First-principles data

rhombohedral AlIn6Sb7 in No. 160, -2% uniaxial strain parallel to [0001] | PET-OMAD-S (machine-learned potential) | mean atomic volume 33.5 Å³ per atom
ScPd2Sb in Fm-3m | rSCAN | density of states within about 0.2 eV of the Fermi energy 0.310 states/eV per atom | average electron speed at the Fermi level 4.828 10⁵ m/s
Ta3Co2Cu in P4/mmm | DFT (PBEsol) (remark: without LO-TO splitting) | highest phonon wavenumber at q = 0 (without LO–TO splitting) 217 cm⁻¹
trigonal N2OTi2 in No. 164 | MACE-MPA-0 (machine-learned potential) | enthalpy of formation -1.77 eV per atom
cubic AsBi2Ca6N in No. 225 | DFT (PBEsol) | enthalpy of formation -1.03 eV per atom
orthorhombic iron disilicide in No. 64, external pressure of 2 GPa | r2SCAN+rVV10 | mean atomic volume 12.0 Å³ per atom; vs observed: FeSi2 (Cmce) at ambient pressure: volume 12.54 Å³/atom (diffraction)
Ba2GaNbO6 in P4/mmm, -0.8% uniaxial strain along [100] | DFT (r2SCAN) (remark: without LO-TO splitting) | highest phonon wavenumber at q = 0 (without LO–TO splitting) 685 cm⁻¹
monoclinic Co3NiPt2 in No. 12 | PBEsol+DMFT | maximum PM-phase persistent d-shell moment 1.443 Bohr magnetons | highest instantaneous on-site magnetic moment of the d electrons 1.840 Bohr magnetons | quasiparticle mass renormalization 3.504
hexagonal MgZn5 in No. 189, using the AuZn5 cell parameters | MS1 | density of states within about 0.2 eV of the Fermi energy 0.245 states/eV per atom
Pb3S2Te in P-3m1, P-3m1 order with 33% unlike pairs | DFT (r2SCAN) | computed energy gap 0.83 eV
tetragonal Fe3N2 in No. 139, spin polarization neglected | MS-B86bl | mean atomic volume 8.6 Å³ per atom
MgCo2 in Fd-3m, spins up-up-down-down | DFT (PBEsol) | mean nearest-neighbour distance 2.517 angstrom
orthorhombic Fr8P3Pd4Sb in No. 44 | PET-MAD-S 1.6 (machine-learned potential) | mean atomic volume 36.7 Å³ per atom
orthorhombic In2Ni5 in No. 66, (001) biaxial strain, ε = +1.5% | DFT (PBEsol) | density of states within about 0.4 eV of the Fermi energy 1.059 states/eV per atom | energy difference ΔE with respect to the unstrained lattice 4.967 meV atom⁻¹ | avg. in-plane stress (+ = tension) 3.833 GPa
monoclinic GePdPtSi in No. 6 | SevenNet-0 (machine-learned potential) | enthalpy of formation -0.56 eV per atom
LiTaTe2 in P63/mmc | DFT (PBEsol) (remark: doubtful) | static relative permittivity 19.0
tetragonal Cu4MgMnZn2 in No. 123, (100) biaxial strain, ε = +1.5% | PET-OMat-S (machine-learned potential) | energy difference ΔE with respect to the unstrained lattice 3.491 meV atom⁻¹ | avg. in-plane stress (+ = tension) 2.681 GPa
monoclinic O8SnTa2Ti in No. 10, external pressure of 7.5 GPa | hybrid DFT (HSE06) | highest spin magnetic moment among all atomic sites 0.887 Bohr magnetons
hexagonal CLu2N2O2 in No. 194 | SCAN | mean atomic volume 13.0 Å³ per atom
orthorhombic Ni6TaV2Zn3 in No. 65 | PBEsol+DMFT | computed energy gap 0.00 eV
cubic Br6GaSc in No. 225, using the YGaBr6 cell parameters | DFT (PBEsol) | computed energy gap 0.22 eV
tetragonal Co8Ru in No. 139 | DFT (r2SCAN) | C44 150.8 GPa | highest spin magnetic moment among all atomic sites 1.998 Bohr magnetons | ν (Hill average) 0.307 | longitudinal sound velocity v_l (polycrystalline) 6.067 km s⁻¹ | transverse sound velocity v_t of the polycrystalline aggregate 3.203 km s⁻¹ | Debye temperature (elastic) 474.9 K
Cs2LaInI6 in P4/mmm | MACE-MPA-0 (machine-learned potential) | enthalpy of formation -1.43 eV per atom
hexagonal ordered In0.25Al0.75S in No. 186 | HSE06+D3 | computed energy gap 2.23 eV